cubic PdAl$_{2}$ intermetallic (space group Fm-3m) (+4.5% shear strain between [110] and [001]) was studied in r2SCAN meta-GGA, where its electronic DOS in a window of about ±0.2 eV centered on the Fermi energy equals 0.367 states/eV per atom, its Fermi-surface average of v$_{F}$ equals 10.92 10⁵ m/s, its energy difference ΔE with respect to the unstrained lattice equals 4.043 meV/atom and its shearing stress equals 1.807 GPa. Within r2SCAN meta-GGA, monoclinic Sc$_{5}$BN$_{6}$ (space group P2/m) is found to have a lowest q = 0 optical phonon frequency ν$_{opt}$ (minus sign if imaginary) of -643.6 1/cm. Within TM, orthorhombic TiNbCN (space group Pmm2) is found to have an electronic DOS in a window of about ±0.2 eV centered on the Fermi energy of 0.791 states/eV per atom and a Fermi-surface average of v$_{F}$ of 2.520 10⁵ m/s. trigonal ordered Cd$_{0.5}$Hg$_{0.5}$BeTe$_{2}$ (space group P3m1) was studied in SCAN (remark: doubtful: it includes the strain energy of another functional's geometry), where its E$_{f}$ equals -0.28 eV/atom. Within SCAN, rutile SnO$_{2}$ (+3.6% biaxial strain in the (110) plane, other dimensions held) is found to have a theoretical band gap of 0.83 eV. In experiments on unstrained SnO2 (P42/mnm), the band gap is 3.5 eV (approximate). Within DFT-LDA, rhombohedral ordered HfPtGe$_{0.5}$Sn$_{0.5}$ (space group R3m) is found to have a reciprocal of the direction-averaged inverse hole effective mass of 0.366 m₀. Within HSE06 hybrid DFT, hexagonal barium palladium gold phosphide Ba$_{2}$PdAuP$_{2}$ (space group P-6m2) is found to have a G$_{Hill}$ of 32.20 GPa, a VRH Young's modulus of 83.32 GPa, a C$_{11}$ of 125.0 GPa, a C$_{12}$ of 66.68 GPa, a C$_{13}$ of 32.77 GPa and a C$_{33}$ of 103.0 GPa. trigonal strontium lanthanum silver phosphide SrLaAg$_{2}$P$_{2}$ (space group P-3m1) was studied in DFT (PBEsol), where its electronic DOS in a window of about ±0.2 eV centered on the Fermi energy equals 0.382 states/eV per atom, its G$_{Hill}$ equals 42.00 GPa, its VRH Young's modulus equals 106.5 GPa, its C$_{11}$ equals 161.8 GPa, its C$_{12}$ equals 61.03 GPa and its C$_{13}$ equals 45.25 GPa. Within HSE06+BSE, monoclinic BaCO$_{3}$ (space group P2$_{1}$/m) is found to have a binding energy of the lowest zero-momentum exciton of 2.318 eV and a refractive index n at 589 nm with electron-hole interaction of 1.754. Measurements on BaCO3 (aragonite type, Pnma) find a refractive index of 1.62 (average over the principal directions). Within PBEsol+SOC, rhombohedral RuPt intermetallic (space group R-3m) is found to have an electronic DOS in a window of about ±0.2 eV centered on the Fermi energy of 0.983 states/eV per atom. Within SevenNet-0 (machine-learned potential), orthorhombic RhNiAg$_{4}$ intermetallic (space group Pmmm) (on the lattice of RhPdAg4) (remark: without LO-TO splitting) is found to have an ω$_{max}$(Γ) of 168 1/cm. Within DFT (PBEsol), monoclinic Ag$_{2}$CdGeSe$_{2}$Te$_{2}$ (space group C2) (+1% uniaxial strain along [010]) (remark: without LO-TO splitting) is found to have an ω$_{max}$(Γ) of 247 1/cm. Sr2ScPO6 (space group Fm-3m) was studied in DFT (PBEsol), where its Debye temperature from elastic constants equals 709.7 K. Within SCAN+rVV10, monoclinic ordered MgTe$_{0.75}$S$_{0.25}$ (space group Cm) is found to have an E$_{f}$ of -1.11 eV/atom. Within DFT (PBEsol), cubic CaCd$_{2}$In intermetallic (space group Fm-3m) is found to have a lowest q = 0 optical phonon frequency ν$_{opt}$ (minus sign if imaginary) of 89.45 1/cm. monoclinic thallium tin lead sulfide Tl$_{2}$SnPbS$_{3}$ (space group Cm) was studied in LC-ωPBE+SOC (remark: doubtful: it relaxed to a cell whose proportions differ from the given one's by over 8%), where its mean atomic volume equals 28.3 Å³/atom. Within HSE06 hybrid DFT, Sr2CdO3 (space group Imm2) (+1.6% biaxial strain in the (001) plane) (remark: without LO-TO splitting) is found to have an ω$_{max}$(Γ) of 471 1/cm. Within HSE06 hybrid DFT, cubic LiTaIrAl intermetallic (space group F-43m) (at 4 GPa) is found to have a theoretical band gap of 1.05 eV. hexagonal gold copper aluminum oxide AuCuAl$_{2}$O$_{4}$ (space group P-6m2) was studied in LDA+U, where its mean atomic volume equals 10.3 Å³/atom. tetragonal cesium rubidium magnesium selenide CsRbMgSe$_{2}$ (space group I-4m2) was studied in DFT-LDA, where its mean atomic volume equals 34.0 Å³/atom. Hg3ZnTe4 (space group Amm2) (at 2 GPa) was studied in Stillinger-Weber (force field) (remark: without LO-TO splitting), where its ω$_{max}$(Γ) equals 264 1/cm. Within AM05, InSb-IV (space group Cmcm) (+2.4% uniaxial strain along [001]) is found to have a mean atomic volume of 27.5 Å³/atom. In experiments on unstrained InSb (F-43m), the volume is 33.85 Å³/atom (diffraction). Within HSE06 hybrid DFT, zinc-blende GaSb (space group F-43m) (+1.5% shear strain between [110] and [001]) is found to have a theoretical band gap of 0.71 eV. In the lab, unstrained GaSb (cubic, F-43m) shows a band gap of 0.7 eV (300 K). Within SevenNet-l3i5 (machine-learned potential), monoclinic RbK2TlBr4 (space group P2/m, no. 10) is found to have a G$_{Hill}$ of 5.74 GPa, a VRH Young's modulus of 15.19 GPa, a Poisson's ratio ν$_{H}$ in the Hill approximation of 0.323, an aggregate compressional wave velocity V$_{P}$ of 2.453 km s⁻¹, a transverse sound velocity v$_{t}$ of the polycrystalline aggregate of 1.256 km s⁻¹ and a Debye temperature from elastic constants of 123.3 K.